Simulation summary

PBEsol gives rhombohedral CaZnSeTe [R3m] (at 3 GPa) a volume of 23.2 Å³ per atom.
PBEsol gives cubic VIrSi [F-43m] a Poisson's ratio (Hill average) of 0.333, a longitudinal speed of sound in a polycrystal of 5.793 km/s, a transverse speed of sound in a polycrystal of 2.898 km/s and an elastic Debye temperature of 388.9 K.
PBE+D2 gives tetragonal Al2ScInN4 [I-4m2] a formation energy of -0.97 eV per atom.
PBE predicts that orthorhombic WTiO4 [Cmmm] has a density of states within about 0.2 eV of the Fermi level of 0.593 states/eV per atom, a shear modulus (Hill average) of 105.5 GPa and a Young's modulus (Hill average) of 275.7 GPa.
PBEsol+D3(BJ) predicts that a sheet of InGaSSe (+2% uniaxial strain along a shortest lattice vector, other dimensions held) has an electron effective mass of 0.20 electron masses.
r2SCAN gives hexagonal octalithium stannate [P63cm] a volume of 9.8 Å³ per atom. In experiments on Li8SnO6 (R-3), the volume is 8.77 Å³/atom (diffraction).
SCAN predicts that rhombohedral Li6SbBi [R-3m] (+0.5% biaxial strain in the (0001) plane) has an electron effective mass of 0.34 electron masses.
Tersoff (force field) gives SiGe [P3m1] (at 2 GPa) a volume of 20.8 Å³ per atom.
HSE06@PBE gives a freestanding sheet of AlBSb2 an electron affinity of 3.64 eV.
r2SCAN predicts that cubic perovskite barium titanate has an electron effective mass of 0.64 electron masses. Measurements on BaTiO3 (phase not stated) find an electron mass of 10 m_e (smallest effective mass, slightly oxygen-deficient).
PBEsol gives BaPbZr2O6 [Amm2] (-1.2% biaxial strain in the (001) plane) a lattice constant a of 4.108 Å, a lattice constant b of 8.257 Å, a lattice constant c of 8.469 Å, a density of 7.202 g/cm³, a mean distance to the nearest neighbour of 2.160 Å and a shortest distance from O to its first shell of neighbours of 2.006 Å.
vdW-DF gives trigonal WTi3Se5TeS2 [P3m1] (+1.5% shear strain between [1-100] and [0001]) (remark: doubtful: it includes the strain energy of another functional's geometry) an energy relative to the unstrained cell of 0.156 meV/atom.
HSE06@PBE predicts that a freestanding sheet of Hf2S3Se has an electron affinity of 4.70 eV.
PBE gives Al7As4Sb3 [R3m] (-1.5% biaxial strain in the (0001) plane) an electron effective mass of 0.10 electron masses.
PBE+D3(BJ) predicts that cadmoselite (cadmium selenide) (+1.2% biaxial strain in the (0001) plane) has an electron effective mass of 0.06 electron masses. In experiments on unstrained CdSe (P63mc), the electron mass is 0.13 m_e (mean value).
PBEsol predicts that Sr2Ga3Al5 [P2] (at 1 GPa) has a longest distance from Sr to its first shell of neighbours of 3.563 Å and a change in volume of -1.654 %.
PBE predicts that monoclinic InGaAl2N4 [Pm] (+1% biaxial strain in the (001) plane) has a volume of 12.3 Å³ per atom.
r²SCAN+D3(BJ) gives trigonal TaWSe4 [P-3m1] (+1% biaxial strain in the (0001) plane, other dimensions held) a mean distance to the nearest neighbour of 2.569 Å, a shortest distance from W to its first shell of neighbours of 2.553 Å and a longest distance from W to its first shell of neighbours of 2.554 Å.
Stillinger-Weber (force field) gives cubic Hg4Se3S [P-43m] a volume of 27.4 Å³ per atom.
PBE gives monoclinic Zn5MnSe2Te4 [Cm] a hole mass (harmonic mean over directions) of 0.232 m_e and a largest spin moment on one atom of 4.221 μB.
PBE predicts that monoclinic zirconia [P21/c] (-0.8% biaxial strain in the (100) plane) has an electron effective mass of 2.09 electron masses.
PBEsol predicts that bronze-phase titanium dioxide (+0.75% uniaxial strain along [010]) has an electron effective mass of 2.09 electron masses. Measurements on unstrained TiO2 (anatase, I41/amd) find an electron mass of 1 m_e (single crystal).
PBE predicts that orthorhombic BaCaZr2O6 [Amm2] (remark: doubtful) has a hole mass (harmonic mean over directions) of 1.855 m_e.
PBEsol predicts that tetragonal KLaSn2O6 [P4/mmm] (remark: doubtful) has a lowest optical phonon at the zone centre (negative if imaginary) of 33.73 cm⁻¹.
r2SCAN gives a freestanding sheet of MoSSe (remark: doubtful: it includes the strain energy of another functional's geometry) a formation energy of -0.86 eV per atom.
PBEsol predicts that trigonal Ge7Si [P3m1] (remark: doubtful: the gap is so narrow that the bands may be crossed or inverted) has a calculated band gap of 0.06 eV.
revPBE predicts that Fe3Co4Ni [Amm2] (remark: doubtful: it includes the strain energy of another functional's geometry) has a formation energy of 0.08 eV per atom.
MACE-MPA-0 (machine-learned potential) gives SnGeSi2O8 [C2] a shear modulus (Hill average) of 24.58 GPa and a Young's modulus (Hill average) of 50.38 GPa.
SevenNet-l3i5 (machine-learned potential) gives Ta2NbCo9 [P-3m1] a formation energy of -0.23 eV per atom.
SevenNet-0 (machine-learned potential) predicts that orthorhombic TiRu2IrO8 [Pmmm] has a lowest optical phonon at the zone centre (negative if imaginary) of -126.3 cm⁻¹.
non-SCC DFTB+LJ (tight binding) gives 3R-MoS2 [R3m] (+1% biaxial strain in the (0001) plane, other dimensions held) a hole mass (harmonic mean over directions) of 0.619 m_e. Measurements on unstrained MoS2 (2H, P63/mmc) find a hole mass of 0.8 m_e (in the basal plane, 20 K, ARPES).
PBEsol predicts that half-Heusler VNiAs has a lowest optical phonon at the zone centre (negative if imaginary) of 213.6 cm⁻¹.